First-principles data

In experiments on MoGe2 (Pnma), the volume is 15.65 Å³/atom (diffraction). When orthorhombic MoGe2 is calculated with PBEsol, the mean atomic volume is 15.5 Å³/atom.

In the lab, unstrained Na3BN2 (P21/c) shows a volume of 13.87 Å³/atom (diffraction). We ran r²SCAN on Na3BN2 (space group P21/c, monoclinic) (+0.8% isotropic strain within the (100) plane) and found that its mean atomic volume is 13.7 Å³/atom.

We ran PBE+D3(BJ) on ReSnS2Se2 (space group P3m1, trigonal) and found that its mean atomic volume is 20.7 Å³/atom.

We ran PET-MAD-S 1.6+D3(BJ) (machine-learned potential) on scandium gallium aluminum nitride (ScGaAlN3) (space group Imm2, orthorhombic) (+2% isotropic strain within the (001) plane) and found that its mean atomic volume is 9.9 Å³/atom.

We ran PBE on TiNb intermetallic (space group R-3m, rhombohedral) and found that its mean atomic volume is 18.0 Å³/atom.

We ran PBE on FePd (space group P-6m2) and found that its mean atomic volume is 13.9 Å³/atom.

When hafnium zirconium titanium sulfide (Hf2ZrTiS8) (space group I-42m, tetragonal) is calculated with PBEsol, the mean atomic volume is 19.6 Å³/atom.

We ran PBE on Mo4BCP2 (space group P-3m1, trigonal) and found that its mean atomic volume is 12.8 Å³/atom.

We ran r2SCAN+D3(BJ) on MoWP2I2 (space group Pmc21, orthorhombic) (at p = 2 GPa) and found that its mean atomic volume is 21.5 Å³/atom.

We ran PET-MAD-S 1.6 (machine-learned potential) on InAl3N4 (space group P3m1) (+2% biaxial strain in the (0001) plane) and found that its mean atomic volume is 12.0 Å³/atom.

We ran PET-OMat-S (machine-learned potential) on TaIrSi2 (space group Pmn21) (+3% biaxial strain in the (001) plane) and found that its mean atomic volume is 15.0 Å³/atom.

We ran PBE on NiAg intermetallic (space group P-6m2, hexagonal) and found that its mean atomic volume is 14.4 Å³/atom.

We ran PBEsol on Fe2PtNi9 (space group P4/mmm) (+1.5% biaxial strain in the (100) plane) and found that its mean atomic volume is 11.1 Å³/atom.

We ran PBE+D3(BJ) on Ga2SeS (space group P63mc, hexagonal) (-1.5% isotropic strain within the (0001) plane) and found that its mean atomic volume is 22.5 Å³/atom.

We ran r²SCAN on hafnium molybdenum titanium oxide (HfMoTi2O8) (space group Pmmm, orthorhombic) and found that its mean atomic volume is 11.2 Å³/atom.

When Nb2W2SSe7 (space group P3m1, trigonal) is calculated with GFN1-xTB (tight binding), the mean atomic volume is 18.1 Å³/atom.

When Ca2SnSb (space group Amm2) is calculated with LAK, the mean atomic volume is 30.9 Å³/atom.

When C14 Mn2Zr is calculated with PET-OMat-S (machine-learned potential), the mean atomic volume is 14.4 Å³/atom.

We ran PBE on gallium aluminum nitride (GaAl2N3) (space group Cm, monoclinic) ([100] axis strained uniaxially by +1%) and found that its mean atomic volume is 11.1 Å³/atom.

Experimentally, unstrained MnSe (P63mc) has a volume of 24.70 Å³/atom (diffraction). When NiAs-type MnSe (space group P63/mmc, hexagonal) (+3% isotropic strain within the (0001) plane) is calculated with SevenNet-l3i5 (machine-learned potential), the mean atomic volume is 19.9 Å³/atom.

When lead cadmium selenide (Pb5CdSe6) (space group C2/m, monoclinic) is calculated with GFN1-xTB (tight binding), the mean atomic volume is 26.1 Å³/atom.

When LaKSiS4 (space group P21/m, monoclinic) ([100] axis strained uniaxially by -1%) is calculated with r²SCAN, the mean atomic volume is 25.9 Å³/atom.

When hexagonal BiNa3 (space group P63/mmc, hexagonal) is calculated with r²SCAN, the mean atomic volume is 30.6 Å³/atom.

When hafnium titanium oxide (Hf3TiO8) (space group P-43m, cubic) is calculated with SevenNet-l3i5 (machine-learned potential), the mean atomic volume is 10.9 Å³/atom.